DFT results

Co4 Fe1 Ni8 (C2/m), pressure: 8 GPa by DFT-r2SCAN -> V/N 10.3 Å3/atom
N6 Zn1 (C2), (010) in-plane biaxial strain of +0.8% by DFT-HSE06 -> V/N 15.0 Å3/atom
AgGa3AsPSe2 (P1) by PET-OMAD-S (machine-learned potential) -> V/N 22.8 Å3/atom
Ba2 Bi1 O6 Os1 (R-3) by DFT (LDA) -> V/N 14.9 Å3/atom
α-MoB, pressure: 6 GPa by DFT-HSE06 -> V/N 10.0 Å3/atom [expt.: MoB (I41/amd) at ambient pressure: volume 10.23 Å³/atom (diffraction)]
Bi1 O6 Pt1 Tl1 (P312), (10-10) in-plane biaxial strain of -0.8% by PET-MAD-S 1.6 (machine-learned potential) -> V/N 13.1 Å3/atom
C2 Ti1 V2 (Immm) by MACE-MPA-0 (machine-learned potential) -> V/N 11.1 Å3/atom
Ge1 H4 (Cmcm) by rev-vdW-DF2 -> V/N 8.8 Å3/atom
ordered In0.5Al0.5P0.5Sb0.5 (P21/m) by DFT-HSE06 -> V/N 22.7 Å3/atom
O6 Pb1 Sn2 Sr1 (I-42m) by DFT-PBEsol -> V/N 13.4 Å3/atom
BaSm2Se3 (P-3m1) by PET-OMat-S (machine-learned potential) -> V/N 28.8 Å3/atom
Ag1 S2 Tl1 (R-3m) by PET-OMat-S (machine-learned potential) -> V/N 21.1 Å3/atom
Br3 F1 (Cmc21), pressure: 6 GPa by HSE06+D3 -> V/N 22.0 Å3/atom
Al4 V5 (I4/mmm), (110) in-plane biaxial strain of +0.5% by DFT-PBEsol -> V/N 14.1 Å3/atom
Hg2Be3Se5 (R3m) by DFT-PBEsol -> V/N 21.3 Å3/atom
Br1 Cl5 Cs2 Ge1 (I4mm), under uniaxial strain of +1.5% in the [001] direction by DFT-PBEsol -> V/N 30.2 Å3/atom